Calculated properties

Se1 Te1 Zn2 (#156), biaxial ε∥ = +0.75%, (11-20) plane by GGA-PBE → lattice constant a 4.230 Å, lattice constant c 6.967 Å, density 5.223 g/cm³, mean distance to the nearest neighbour 2.544 Å, shortest distance from Te to its first shell of neighbours 2.632 Å, longest distance from Te to its first shell of neighbours 2.691 Å
Re1 Se8 Ta1 W2 (#187) by PBE+D3(BJ) → lattice constant a 3.330 Å, lattice constant c 25.13 Å, density 9.404 g/cm³, mean distance to the nearest neighbour 2.543 Å
Ag1 Cl2 Na1 (#123) by GGA-PBEsol → lattice constant a 3.890 Å, lattice constant c 5.486 Å, density 4.035 g/cm³, mean distance to the nearest neighbour 2.743 Å
B3 N5 Sb2 (#160), P = 10 GPa by GGA-PBEsol → lattice constant a 2.797 Å, lattice constant c 39.82 Å, density 6.389 g/cm³, mean distance to the nearest neighbour 1.711 Å, shortest distance from Sb to its first shell of neighbours 2.098 Å, longest distance from Sb to its first shell of neighbours 2.239 Å
BAl3As4 (Amm2), Pm order by GGA-PBEsol → lattice constant a 3.842 Å, lattice constant b 7.747 Å, lattice constant c 11.02 Å, density 3.962 g/cm³, mean distance to the nearest neighbour 2.276 Å
Co3 Ga2 Mn3 N2 (#47) by GGA-PBEsol → lattice constant a 3.701 Å, lattice constant b 3.713 Å, lattice constant c 7.403 Å, density 8.310 g/cm³, mean distance to the nearest neighbour 1.997 Å, shortest distance from Co to its first shell of neighbours 1.838 Å
GeSi2 (Cm) by GGA-PBEsol → lattice constant a 20.22 Å, lattice constant b 3.895 Å, lattice constant c 6.739 Å, density 3.419 g/cm³, mean distance to the nearest neighbour 2.370 Å, β of the conventional cell 109.4 °
Ga3 O6 Sc1 (#8), biaxial ε∥ = +1%, (001) plane by r²SCAN → lattice constant a 11.28 Å, lattice constant b 3.086 Å, lattice constant c 6.444 Å, density 5.402 g/cm³, mean distance to the nearest neighbour 1.919 Å, shortest distance from O to its first shell of neighbours 1.841 Å
Pd1 Pt4 (#12), biaxial ε∥ = +1%, (001) plane by GGA-PBEsol → lattice constant a 9.262 Å, lattice constant b 2.791 Å, lattice constant c 6.742 Å, density 19.60 g/cm³, mean distance to the nearest neighbour 2.740 Å, shortest distance from Pt to its first shell of neighbours 2.722 Å
Ge1 Ni4 Si1 (#59), [010] axis strained uniaxially by +1.6% by GGA-PBE → lattice constant a 3.955 Å, lattice constant b 5.123 Å, lattice constant c 6.869 Å, density 8.005 g/cm³, mean distance to the nearest neighbour 2.364 Å, shortest distance from Ni to its first shell of neighbours 2.257 Å
Lu4GdPd2In4 (Pbam) by PBE+U → lattice constant a 8.061 Å, lattice constant b 18.08 Å, lattice constant c 3.587 Å
Bi2 Sb1 Te3 (#156), biaxial ε∥ = +2%, (0001) plane by PBE+D3(BJ) → lattice constant a 4.467 Å, lattice constant c 23.14 Å, density 7.661 g/cm³, mean distance to the nearest neighbour 3.093 Å, shortest distance from Bi to its first shell of neighbours 3.076 Å, longest distance from Bi to its first shell of neighbours 3.476 Å
B20 NiSi (P213) by GGA-PBEsol → lattice constant a 4.469 Å, density 6.459 g/cm³, mean distance to the nearest neighbour 2.342 Å, shortest distance from Ni to its first shell of neighbours 2.342 Å, longest distance from Ni to its first shell of neighbours 2.421 Å [experiment: NiSi (B31 (MnP type), Pnma): density 5.86 g/cm³]
B6 Hf3 Ni20 (#225) by GGA-PBE → lattice constant a 10.65 Å [experiment: a = 10.649 Å (Cr23C6 type (tau))]
Cs4GaNbBr12 (R-3m), +0.5% uniaxial strain along [1-100] by GGA-PBE → lattice constant a 7.951 Å, lattice constant c 38.98 Å, density 3.872 g/cm³, mean distance to the nearest neighbour 2.808 Å, shortest distance from Ga to its first shell of neighbours 2.597 Å, longest distance from Ga to its first shell of neighbours 2.601 Å
cubic Ba2BiTaO6 (#225) by GGA-PBE → lattice constant a 8.675 Å, density 7.739 g/cm³, mean distance to the nearest neighbour 2.250 Å, shortest distance from Bi to its first shell of neighbours 2.335 Å, longest distance from Bi to its first shell of neighbours 2.335 Å
Hf1 Se6 Ta1 Zr1, sheet by GGA-PBEsol → lattice constant a 3.613 Å, lattice constant b 18.82 Å, mean distance to the nearest neighbour 2.616 Å, height between the outermost atoms 3.255 Å, shortest distance from Ta to its first shell of neighbours 2.580 Å, longest distance from Ta to its first shell of neighbours 2.601 Å
alpha-quartz SiO2 (P3121), -2% biaxial strain in the (0001) plane by GGA-PBEsol → lattice constant a 4.859 Å, lattice constant c 5.473 Å, density 2.674 g/cm³, mean distance to the nearest neighbour 1.620 Å, shortest distance from O to its first shell of neighbours 1.620 Å, longest distance from O to its first shell of neighbours 1.625 Å [experiment: unstrained SiO2 (quartz (low), P3121): density 2.66 g/cm³ (X-ray density); unstrained SiO2 (α-quartz, P3121): a = 4.91, c = 5.4 Å]
Mn4 Ni3 O12 Zn1 (#148) by PBE+U → lattice constant a 10.30 Å, lattice constant c 6.314 Å
Al1 In3 N4 (#160), biaxial ε∥ = -0.8%, (0001) plane by GGA-PBE → lattice constant a 3.425 Å, lattice constant c 34.28 Å, density 6.114 g/cm³, mean distance to the nearest neighbour 2.064 Å, shortest distance from Al to its first shell of neighbours 1.874 Å, longest distance from Al to its first shell of neighbours 2.048 Å
B2 Fe1 Rh5 Sc2 (#127) by GGA-PBE → lattice constant a 9.287 Å, lattice constant c 3.086 Å [experiment: a = 9.284, c = 3.059 Å (298 K)]
Sb16 Te3 (#166), biaxial ε∥ = +3%, (0001) plane by PBE+D3(BJ) → lattice constant a 4.447 Å, lattice constant c 103.2 Å, density 6.569 g/cm³, mean distance to the nearest neighbour 2.995 Å, shortest distance from Te to its first shell of neighbours 3.046 Å, longest distance from Te to its first shell of neighbours 3.173 Å [experiment: unstrained Sb16 Te3 (R-3m): a = 4.282, c = 108.702 Å (powder, 90 K, diffraction)]
Hf1 N3 Nb2 (#139), [001] axis strained uniaxially by +1% by GGA-PBEsol → lattice constant a 3.117 Å, lattice constant c 13.47 Å, density 10.31 g/cm³, mean distance to the nearest neighbour 2.184 Å, shortest distance from N to its first shell of neighbours 2.178 Å, longest distance from N to its first shell of neighbours 2.378 Å
As1 Ga1 In1 P1 (#160), biaxial ε∥ = +0.75%, (0001) plane by GGA-PBE → lattice constant a 4.172 Å, lattice constant c 20.20 Å, density 4.750 g/cm³, mean distance to the nearest neighbour 2.467 Å, shortest distance from P to its first shell of neighbours 2.384 Å, longest distance from P to its first shell of neighbours 2.566 Å
In2 N1 P1 (#166) by GGA-PBEsol → lattice constant a 3.526 Å, lattice constant c 18.23 Å, density 6.969 g/cm³, mean distance to the nearest neighbour 2.481 Å
Ga4 S1 Se2 Te1 (#8) by rev-vdW-DF2 → lattice constant a 10.92 Å, lattice constant b 6.347 Å, lattice constant c 7.721 Å, density 5.127 g/cm³, mean distance to the nearest neighbour 2.546 Å, β of the conventional cell 133.8 °
Pb6 S1 Se5 (#12) by GGA-PBE → lattice constant a 7.572 Å, lattice constant b 13.12 Å, lattice constant c 7.573 Å, density 7.821 g/cm³, mean distance to the nearest neighbour 3.058 Å, β of the conventional cell 109.5 °
Hg4 S3 Te1 (#115), Pmm2-type ordering by GGA-PBEsol → lattice constant a 4.289 Å, lattice constant c 12.01 Å, density 7.710 g/cm³, mean distance to the nearest neighbour 2.594 Å
Li2 Nb1 S6 Ta1 (#148), [0001] axis strained uniaxially by -0.5% by GGA-PBEsol → lattice constant a 6.228 Å, lattice constant c 16.44 Å, density 4.331 g/cm³, mean distance to the nearest neighbour 2.428 Å, shortest distance from Li to its first shell of neighbours 2.478 Å, longest distance from Li to its first shell of neighbours 2.638 Å
In3PAsSb (Cm), +1.2% biaxial strain in the (100) plane by GGA-PBEsol → lattice constant a 14.35 Å, lattice constant b 4.395 Å, lattice constant c 6.215 Å, density 5.377 g/cm³, mean distance to the nearest neighbour 2.617 Å, shortest distance from Sb to its first shell of neighbours 2.789 Å
Sb (Pm-3m), at 1.5 GPa by r²SCAN (remark: doubtful: the k-mesh, or the interpolation on it, may be too coarse) → lattice constant a 3.066 Å, density 7.015 g/cm³, mean distance to the nearest neighbour 3.066 Å, shortest distance from Sb to its first shell of neighbours 3.066 Å, longest distance from Sb to its first shell of neighbours 3.066 Å, change in volume -2.689 % [experiment: Sb (Pm-3m) at ambient pressure: a = 3.16 Å (diffraction); Sb (antimony, A7 (arsenic type), R-3m) at ambient pressure: density 6.7 g/cm³]
hexagonal close-packed Os by GGA-PBEsol → lattice constant a 2.724 Å, lattice constant c 4.305 Å, density 22.83 g/cm³, mean distance to the nearest neighbour 2.666 Å [experiment: a = 2.735, c = 4.319 Å (hcp, 293 K), density 22.5 g/cm³ (hexagonal)]